[GFN1-xTB (tight binding)] As1 Ga3 P2 in I4̄m2, -3% biaxial strain in the (001) plane (remark: without LO-TO splitting): ω_max(Γ) = 346 cm⁻¹
[GGA-PBEsol] Ga1 In4 N1 Sb4 in R3m (remark: without LO-TO splitting): ω_max(Γ) = 497 cm⁻¹
[r²SCAN+D3(BJ)] C1 P2 V2 in C2/m (remark: without LO-TO splitting): ω_max(Γ) = 661 cm⁻¹
[GGA-PBEsol] NbAsO5 in P4/n (remark: without LO-TO splitting): ω_max(Γ) = 955 cm⁻¹
[r²SCAN] Br4 Cl2 Cs2 Te1 in I4/mmm, on the lattice of Rb2TeCl2Br4 (remark: without LO-TO splitting): ω_max(Γ) = 258 cm⁻¹
[GGA-PBEsol] GaSiCN in P3m1 (remark: without LO-TO splitting): ω_max(Γ) = 777 cm⁻¹
[r²SCAN] Ti-Pt-Li compound Ti₄PtLi in P4/mmm (remark: without LO-TO splitting): ω_max(Γ) = 389 cm⁻¹
[GFN1-xTB (tight binding)] wurtzite BP in P63mc, +1.6% uniaxial strain along [11-20], other dimensions held (remark: without LO-TO splitting): ω_max(Γ) = 778 cm⁻¹ [lab value: unstrained BP (zinc blende, F-43m): highest zone-centre phonon 794 cm⁻¹ (300 K, Raman scattering)]
[r²SCAN] chalcopyrite MgSiP₂ in I4̄2d, at 1.5 GPa (remark: without LO-TO splitting): ω_max(Γ) = 493 cm⁻¹
[GGA-PBEsol] Sr-Ir-Ga compound Sr₂IrGa in R3m (remark: without LO-TO splitting): ω_max(Γ) = 221 cm⁻¹
[GGA-PBEsol] strontium telluride (SrTe₂) in I4/mcm (remark: without LO-TO splitting): ω_max(Γ) = 169 cm⁻¹
[rigid-ion Morse (force field)] calcium zinc oxide (Ca₂ZnO₃) in C2/m (remark: without LO-TO splitting): ω_max(Γ) = 627 cm⁻¹